{"formula": "CuO (copper monoxide)", "sg": "#131", "case": "shear strain of +4.5% between the [001] and [100] directions", "xc": "PET-OMat-S (machine-learned potential)", "energy difference ΔE with respect to the unstrained lattice [meV per atom]": 0.794, "τ [GPa]": 0.540}
{"formula": "UFeSn", "sg": "P-62m", "xc": "mBEEF", "remark": "doubtful", "magnetization M [μB per atom]": 0.39}
{"formula": "GaPt2Sc", "sg": "#123", "xc": "rMS-RPBEl", "remark": "doubtful", "Fermi-surface average of vF [10⁵ m/s]": 7.119}
{"formula": "InCuS2", "sg": "R-3m", "xc": "DFT-r2SCAN", "formation energy from the elements [eV/atom]": -0.53, "experimental value": "InCuS2 (I-42d): formation enthalpy = -221.7 kJ/mol, or -0.5744 eV/atom"}
{"formula": "TiZnAl", "sg": "P63/mmc", "case": "-1% uniaxial strain along [1-100]", "xc": "DFT-r2SCAN", "average lateral strain [%]": 0.238}
{"formula": "AgAsNa2S4", "sg": "#31", "xc": "DFT-PBEsol", "formation energy from the elements [eV/atom]": -0.51}
{"formula": "C8H8Br4", "sg": "#14", "case": "under biaxial strain of +1.5% in the (001) plane", "xc": "HSE06+D3", "me* [m₀]": 2.86}
{"formula": "CsSbTe2", "sg": "R3m", "xc": "DFT-r2SCAN", "softest optical mode frequency at q = 0 (negative if unstable) [cm⁻¹]": 42.69}